Cs$_{2}$Pb$_{2}$Cl$_{3}$Br$_{3}$ [P$\bar{4}$m2, tetragonal] was studied in DFT-PBE, where its calculated band gap equals 1.91 eV. As measured, CsPbBr1.5Cl1.5 (alloy, Pnma) has a band gap of 2.72 eV.
Within LDA (VWN), Bi$_{4}$NI [P3m1, trigonal] is found to have a calculated band gap of 0.00 eV.
SnSiO$_{4}$ [F$\bar{4}$3m, cubic] was studied in AM05, where its lowest optical phonon at the zone centre (negative if imaginary) equals -142.3 cm⁻¹.
Within DFT-PBEsol, Cu$_{6}$SnMoS$_{8}$ [Pm, monoclinic] (under biaxial strain of -0.5% in the (001) plane) is found to have a lattice constant a of 6.149 Å, a lattice constant b of 7.416 Å, a lattice constant c of 6.424 Å, a density of 4.832 g/cm³, a mean distance to the nearest neighbour of 2.262 Å and a shortest distance from Sn to its first shell of neighbours of 2.418 Å. In the lab, unstrained Cu6SnMoS8 (hemusite) shows a density of 4.469 g/cm³ (calculated from X-ray cell).
Within r2SCAN+rVV10, Mo$_{4}$S$_{4}$Se$_{3}$Te [Pm, monoclinic] is found to have a volume of 20.1 Å³ per atom.
Within DFT-PBE, Cu$_{2}$InAlO$_{4}$ [P$\bar{3}$m1, trigonal] is found to have a calculated band gap of 0.62 eV.
Within DFT-PBEsol, Ni$_{3}$Cu$_{3}$Sn$_{2}$ [Pm, monoclinic] (remark: doubtful: it includes the strain energy of another functional's geometry) is found to have a formation energy of -0.12 eV per atom.
Within DFT-PBEsol, InAlO$_{3}$ [Cm, monoclinic] is found to have a shortest distance from O to its first shell of neighbours of 1.781 Å and a longest distance from O to its first shell of neighbours of 2.149 Å.
Within PBE+D4, a sheet of InTe is found to have an ionization energy of 5.47 eV.
KLiTaNbO$_{6}$ [R3, rhombohedral] was studied in HSE06@PBE, where its calculated smallest direct gap equals 4.351 eV.
Ir$_{2}$Ni$_{2}$GeSi [P$\bar{6}$m2, hexagonal] was studied in MACE-MPA-0 (machine-learned potential), where its shear modulus (Hill average) equals 65.64 GPa, its Young's modulus (Hill average) equals 181.8 GPa, its elastic constant C11 equals 359.4 GPa, its elastic constant C12 equals 270.6 GPa, its elastic constant C13 equals 174.0 GPa and its elastic constant C33 equals 413.1 GPa.
Ga$_{4}$Te$_{2}$SeS [P3m1, trigonal] was studied in DFT (LDA), where its calculated smallest direct gap equals 0.244 eV.
Within HSE06@PBE, HfGe2SiO8 [Cmmm] is found to have a calculated smallest direct gap of 4.159 eV.
cubic SrTiO$_{3}$ [Pm$\bar{3}$m, cubic] (under biaxial strain of +2% in the (001) plane) was studied in DFT-HSE06, where its calculated band gap equals 3.16 eV. When SrTiO3 (Pm-3m) is measured, the band gap is 3.26 eV (an indirect gap, at a low temperature, by optical absorption, on a single crystal).
Mg$_{2}$Zn$_{3}$O$_{5}$ [Imm2, orthorhombic] (under biaxial strain of -2.25% in the (001) plane) was studied in r2SCAN+D3(BJ) (remark: doubtful), where its hole mass (harmonic mean over directions) equals 0.909 m_e.
A sheet of GeCl2 was studied in DFT-PBEsol, where its ionization energy equals 6.86 eV.